First-principles data

1. Ta2ReS4Se2 [P3m1]: r²SCAN+D3(BJ) atomic volume 20.2 Å^3/atom
2. CrRu6Sn [P4/mmm]: PET-OMat-S (machine-learned potential) atomic volume 14.4 Å^3/atom
3. Co1 Hf1 Mn1 Rh1 [F-43m]: PET-OMat-S (machine-learned potential) atomic volume 14.9 Å^3/atom
4. lanthanum manganese oxide (LaMnO3) [Pm-3m]: PET-OMat-S (machine-learned potential) atomic volume 12.2 Å^3/atom; vs experiment: LaMnO3 (Pnma): volume = 12.12 Å³/atom (diffraction)
5. In1 K1 S2 [Pna2_1]: DFT-PBEsol atomic volume 27.9 Å^3/atom; vs experiment: In1 K1 S2 (C2/c): volume = 27.91 Å³/atom (diffraction)
6. As1 Cu1 Nb6 P1 [P-6], -1.2% (0001) biaxial strain: DFT (r2SCAN) atomic volume 16.3 Å^3/atom
7. Hf2 S4 Se2 Ti1 [Cm], +1% (001) biaxial strain: HSE06+D3 atomic volume 23.0 Å^3/atom
8. Ga2Al4P3As3 [Pm], -0.5% biaxial strain in the (001) plane: DFT-PBEsol atomic volume 21.4 Å^3/atom
9. Rb3SbF6 [R3], -1% biaxial strain in the (0001) plane: SevenNet-l3i5 (machine-learned potential) atomic volume 21.9 Å^3/atom
10. monoclinic AlNbO4 [C2/m]: DFT (r2SCAN) atomic volume 11.7 Å^3/atom
11. C10H8N2S [P-1], pressure: 3 GPa: MACE-MPA-0+D3(BJ) (machine-learned potential) (remark: doubtful: it relaxed to a cell whose proportions differ from the given one's by over 8%) atomic volume 9.1 Å^3/atom; vs experiment: C10H8N2S (P-1) at ambient pressure: volume = 10.49 Å³/atom (120 K, diffraction)
12. Ag4 Ga1 In1 [Cmcm], -1% (100) biaxial strain: DFT-PBEsol atomic volume 17.3 Å^3/atom
13. Mn2 Ni2 Pt3 [Cm]: DFT (r2SCAN) atomic volume 13.9 Å^3/atom
14. Ba1 Mg2 Pd1 [Cmcm]: DFT (r2SCAN) atomic volume 27.3 Å^3/atom
15. C8H4N2 [P2_1/c], pressure: 0.5 GPa: rVV10 atomic volume 10.6 Å^3/atom; vs experiment: C8H4N2 (P21/c) at ambient pressure: volume = 11.77 Å³/atom (293 K, diffraction)
16. diberyllium carbide (Be2C) [Fm-3m]: DFT (r2SCAN) atomic volume 6.7 Å^3/atom; vs experiment: volume = 6.77 Å³/atom (diffraction)
17. C4H12F4O2S2Sn2 [P-1], pressure: 1.5 GPa: rVV10 atomic volume 10.7 Å^3/atom; vs experiment: C4H12F4O2S2Sn2 (P-1) at ambient pressure: volume = 11.90 Å³/atom (100 K, diffraction)
18. Au2 In2 Sn3 [I4/mmm], [010] axis strained uniaxially by +1.5%: DFT-PBEsol atomic volume 23.0 Å^3/atom
19. Cr3Au [Pm-3n]: DFT (r2SCAN) atomic volume 12.8 Å^3/atom
20. Al4 Co2 Rh1 Ru1 [I4/mmm]: BEEF-vdW atomic volume 12.7 Å^3/atom
21. Cl6 Hg1 Si1 [R-3]: r²SCAN-L atomic volume 22.5 Å^3/atom
22. Mg4 S1 Te3 [R3m]: DFT (LDA) atomic volume 30.1 Å^3/atom
23. Co1 In6 La1 [P4/mmm]: BEEF-vdW atomic volume 25.5 Å^3/atom
24. Co1 Ni5 S8 [F-43m], [110] axis strained uniaxially by +2.4%: PET-MAD-S 1.6 (machine-learned potential) atomic volume 14.7 Å^3/atom